Calculated properties

KBi (space group #123); r²SCAN+rVV10, for the best-conducting or the mean polarisation; lowest plasmon energy for the electric field along the most conductive direction or averaged over directions 3.63 eV
ZrMoSb (space group I4/mmm); DFT (r2SCAN); magnetic moment per atom 0.00 μB per atom
RaSrHf2O6 (space group Cmmm); DFT (r2SCAN); D_calc 8.83 g cm⁻³; energy relative to the most stable decomposition products 16 meV atom⁻¹; crystal binding energy relative to isolated atoms 6.90 eV atom⁻¹
Be4B (tetraberyllium boride) (space group #124); r²SCAN+rVV10; volume 8.3 Å^3/atom; vs experiment: Be4B (P4/nmm): volume = 8.00 Å³/atom (diffraction)
NaHSe (sodium hydrogen selenide) (space group #26); DFT (r2SCAN); volume 19.6 Å^3/atom
SnI2 (tin(II) iodide) (space group #62); r²SCAN+rVV10; conduction-band effective mass 0.45 mₑ
LiV3Au2H4 (space group P4/mmm), no spin; DFT (r2SCAN); E_form -0.20 eV atom⁻¹
Cu2BeHfTe4 (space group #111); DFT (r2SCAN); optical dielectric constant 7.72; wavenumber of the lowest optical phonon at the Γ point 65 cm-1; highest phonon frequency at Γ with the non-analytical term correction 432 cm-1; 1/ε∞ − 1/ε_0 0.0122
Hg3(BO3)2 (mercury(II) orthoborate) (space group #167); DFT (r2SCAN); calculated Kane energy at the minimum direct band gap 0.00 eV
RbBrF2 (space group R-3m); r²SCAN+rVV10; bulk modulus B0 26 GPa
CaGa3 (space group #221), compare: mixture; RPBE; volume V from the Hammer–Hansen–Nørskov functional (RPBE) 21.48 Å^3/atom; RPBE formation energy -0.282 eV atom⁻¹
KMoAsO6 (space group P312); DFT (r2SCAN); calculated Kane energy at the minimum direct band gap 0.01 eV